formula, symmetry, case, lab value, functional, remark, highest zone-center phonon [cm⁻¹]
L11 PtCu, -, -, -, DFT (PBEsol), without LO-TO splitting, 247
Nb3Sb, No. 223, -, "highest zone-centre phonon 257 cm⁻¹ (single crystal, 283 K, Raman scattering)", PET-OMAD-S (machine-learned potential), without LO-TO splitting, 233
YAlN2, No. 156, at 1.5 GPa, -, PET-OMAD-S (machine-learned potential), without LO-TO splitting, 708
YPb3, No. 221, -, -, DFT (PBEsol), without LO-TO splitting, 124
HfMoSi, P3m1, -, -, r2SCAN meta-GGA, without LO-TO splitting, 428
B2 KCl, Pm-3m, -, KCl (Fm-3m): highest zone-centre phonon 145.4 cm⁻¹, DFT (PBEsol), without LO-TO splitting, 114
HfNiGe, No. 216, -, -, DFT (PBEsol), without LO-TO splitting, 250
Hf3ZrN4, No. 187, -, -, PET-OMAD-S (machine-learned potential), without LO-TO splitting, 633
WMo, No. 129, -, -, DFT (PBEsol), without LO-TO splitting, 230
cubic titanium hydride, -, at 6 GPa, -, DFT (PBEsol), without LO-TO splitting, 1361
Mo3Ti, No. 223, -, -, r2SCAN meta-GGA, without LO-TO splitting, 287
Cr3Si-type V3Pt, -, -, -, MACE-MPA-0 (machine-learned potential), without LO-TO splitting, 231
niobium phosphide (NbP), No. 109, at 6 GPa, "NbP (I41md) at ambient pressure: highest zone-centre phonon 391 cm⁻¹ (single crystal, Raman at room temperature)", PET-OMAD-S (machine-learned potential), without LO-TO splitting, 398
NiAs-type ScTe, P63/mmc, +1.2% uniaxial strain along [0001], -, DFT (PBEsol), without LO-TO splitting, 228
cubic barium chloride, No. 225, -, -, PET-OMAD-S (machine-learned potential), without LO-TO splitting, 158
NaZnP, No. 129, -, -, DFT (PBEsol), without LO-TO splitting, 296